DFT results

According to HSE06, A-type yttrium(III) oxide has a volume per atom of 13 Å3/atom. Experiment gives Y2O3 (Ia-3) a volume of 14.90 Å³/atom (295 K, diffraction). At the PET-OMAD-S (machine-learned potential) level, CdZn₅Se₆ (#146) shows a volume per atom of 23 Å3/atom. At the PBEsol level, W₆SnPb (#200) (1/1 superlattice) shows a volume per atom of 17 Å3/atom. According to HSE06, HfNiCuAl (#164) has a volume per atom of 15 Å3/atom. According to r2SCAN, tantalum disilicide (#139) has a volume per atom of 15 Å3/atom. Experiment gives TaSi2 (P6422) a volume of 14.47 Å³/atom (diffraction). At the PET-MAD-S 1.6 (machine-learned potential) level, Pb₅SnS₆ (#123) shows a volume per atom of 26 Å3/atom. According to r2SCAN, BaPbTi2S6 (P4/mmm) (1 + 1 superlattice) has a volume per atom of 22 Å3/atom. According to PET-OMat-S (machine-learned potential), ordered ScAs₀.₅Sb₀.₅ (#166) has a volume per atom of 23 Å3/atom.